First-principles data

Task: estimate the DFT (r2SCAN) result for Bi2Pt2Pd [R-3m].
Answer: permittivity at 633 nm (ε1) -13 and permittivity at 633 nm (ε2) 19

Task: estimate the r²SCAN+U result for MoO(PO4) [Pnma].
Answer: Neel temperature 8.7 K, mean field temperature 26 K, Curie Weiss temperature -24 K, magnon bandwidth 14 meV, fastest magnon speed 5.5 km/s and slowest magnon speed 1.7 km/s
Experiment gives MoO(PO4) (P4/n) a Néel temperature of 16.2 K (by neutron diffraction, on a single crystal) and a Curie-Weiss temperature of -4 K (give or take 1, in the basal plane, from the magnetic susceptibility, on a single crystal).

Q: What does DFT (r2SCAN) give for Ru-99 Moessbauer spectrometry of RuLa5Ge2 [Pbam]?
A: The isomer shift against Ru metal (Ru) is 0.30 mm/s, the quadrupole coupling (Ru) is 1.07 mm/s, the field gradient Vzz (Ru) is 13.8 ×10²¹ V/m² and the field gradient's asymmetry (Ru) is 0.60.

Task: estimate the r²SCAN+rVV10 result for AmCuCs2Cl6 [Fm-3m].
Answer: plasma frequency 0.93 eV, rms Fermi velocity 1.48 ×10⁵ m/s, resistivity times mean free path 90.7 ×10⁻¹⁶ Ω m² and spin polarisation of current 100 %